[HSE06] cubic RhPdMnHf (space group F-43m, no. 216): volume = 16.4 Å³ per atom
[HSE06] tetragonal GaCuCl4 (space group I-4, no. 82): calculated band gap = 3.93 eV
[BEEF-vdW] cubic BAs (space group F-43m, no. 216), +1.8% shear, axes [110] and [001]: calculated smallest direct gap = 3.066 eV; vs experimental value: unstrained BAs (F-43m): smallest direct gap 4.12 eV (298 K, ellipsometry)
[PET-OMat-S (machine-learned potential)] hexagonal ordered Ta0.5Nb0.5WP2 (space group P-6m2, no. 187): volume = 15.3 Å³ per atom
[PET-OMat-S (machine-learned potential)] rhombohedral SnInAu2Sb2 (space group R3m, no. 160): elastic constant C11 = 72.49 GPa, elastic constant C12 = 59.32 GPa, elastic constant C13 = 60.81 GPa, elastic constant C33 = 52.93 GPa, elastic constant C44 = 0.31 GPa
[LDA] orthorhombic InY2SbO7 (space group Ama2, no. 40) (remark: doubtful: it includes the strain energy of another functional's geometry): formation energy = -2.90 eV per atom
[r²SCAN] rhombohedral ordered Mg0.2Cd0.4Zn0.4O (space group R3m, no. 160), ε_biax = -1% in the (10-10) plane: lowest optical phonon at the zone centre (negative if imaginary) = 28.95 cm⁻¹
[SevenNet-0 (machine-learned potential)] orthorhombic Rh2TaB4 (space group Immm, no. 71), uniaxial strain ∥ [001]: +1.5% (remark: doubtful: it relaxed to a cell whose proportions differ from the given one's by over 8%): energy relative to the unstrained cell = 1.100 meV/atom, uniaxial stress, positive in tension = 2.386 GPa
[PBEsol] rhombohedral FeVF6 (space group R-3, no. 148), ε_biax = -2% in the (0001) plane: lowest optical phonon at the zone centre (negative if imaginary) = 72.82 cm⁻¹
[PET-OMAD-S (machine-learned potential)] orthorhombic Sn4CuZn3Sc4 (space group Imm2, no. 44): formation energy = -0.50 eV per atom
[r²SCAN] trigonal ordered Hf0.5Ti1.5CAs (space group P3m1, no. 156): resistivity from phonons at 300 K (in the basal plane) = 47.23 μΩ cm, resistivity from phonons at 300 K (along c) = 59.57 μΩ cm, electron-phonon coupling constant λ = 0.750, electrons' mean free path at 300 K = 2.658 nm
[r²SCAN] orthorhombic CoB (space group Pnma, no. 62), ε_biax = +0.8% in the (001) plane: volume = 7.6 Å³ per atom; vs experimental value: unstrained CoB (Pnma): volume 7.86 Å³/atom (diffraction)
[MACE-MPA-0 (machine-learned potential)] trigonal AlYO3 (space group P3m1, no. 156): volume = 13.1 Å³ per atom; vs experimental value: AlYO3 (P63/mmc): volume 12.34 Å³/atom (diffraction)
[r²SCAN] trigonal Al2TiSr3O9 (space group P-3m1, no. 164), ε_biax = -1% in the (0001) plane: lattice constant a = 5.365 Å, lattice constant c = 6.690 Å, density = 5.066 g/cm³, mean distance to the nearest neighbour = 2.053 Å, shortest distance from Al to its first shell of neighbours = 1.890 Å, longest distance from Al to its first shell of neighbours = 1.894 Å
[HSE12s+SOC] Zr3Cu2 (space group I4/mmm): volume = 18.8 Å³ per atom
[PBEsol] tetragonal Zn2OSe (space group I-42d, no. 122): calculated band gap = 0.61 eV
[PBEsol] tetragonal ZnBa4 (space group I4/mmm, no. 139) (remark: without LO-TO splitting): highest zone-center phonon = 102 cm⁻¹
[HSE06] rhombohedral SnMn2CdO6 (space group R3, no. 146): calculated band gap = 2.14 eV
[GAM] tetragonal Sc2MgSe4 (space group I-42m, no. 121), keeping the MgAl2Se4 lattice: static dielectric constant = 8.9
[MACE-MPA-0 (machine-learned potential)] monoclinic BaAuNaTeSe (space group P2, no. 3), uniaxial strain ∥ [010]: -2.4%: energy relative to the unstrained cell = 1.210 meV/atom, uniaxial stress, positive in tension = -0.483 GPa
[r²SCAN] trigonal Al2GaP3 (space group P3m1, no. 156), uniaxial strain ∥ [0001]: -2.4%: mean transverse strain = 0.492 %
[HSE06] cubic BiPbAu (space group F-43m, no. 216): volume = 28.5 Å³ per atom
[TM] rhombohedral GaZnIrSr (space group R3m, no. 160): calculated band gap = 0.00 eV
[HSE06] monoclinic LaBaI5 (space group C2/c, no. 15) (remark: without LO-TO splitting): highest zone-center phonon = 137 cm⁻¹
[PBEsol] defect chalcopyrite Ga2ZnTe4: density = 5.734 g/cm³, mean distance to the nearest neighbour = 2.635 Å, lattice constant a = 5.929 Å, lattice constant c = 11.78 Å, mean distance from Ga to its 4 nearest neighbours = 2.637 Å; vs experimental value: density 5.67 g/cm³ (defect chalcopyrite, structure assignment uncertain), a = 5.937, c = 11.87 Å (defect chalcopyrite, 298 K, structure assignment uncertain)
[HSE06] cubic CdHe2TiF6 (space group Fm-3m, no. 225): lowest optical phonon at the zone centre (negative if imaginary) = 51.56 cm⁻¹
[PBEsol] tetragonal ordered MgS0.8Te0.2 (space group I-4m2, no. 119), ε_biax = -1% in the (001) plane: volume = 24.3 Å³ per atom
[SCAN+rVV10] NaAlPoTe (space group Ima2): calculated band gap = 1.39 eV
[r²SCAN] tetragonal Rh2SrB2N (space group I4/mmm, no. 139), at 5 gigapascals: volume = 12.2 Å³ per atom
[r²SCAN] InGa6P7 (space group Imm2): longitudinal speed of sound in a polycrystal = 6.050 km/s, transverse speed of sound in a polycrystal = 3.545 km/s, elastic Debye temperature = 424.3 K
[PBEsol] monoclinic MoAs2 (space group C2/m, no. 12), at 10 gigapascals (remark: without LO-TO splitting): highest zone-center phonon = 342 cm⁻¹
[r2SCAN+D3(BJ)] tetragonal Zn2Pd3Ti (space group P4/mmm, no. 123): magnetic moment = 0.13 μB per atom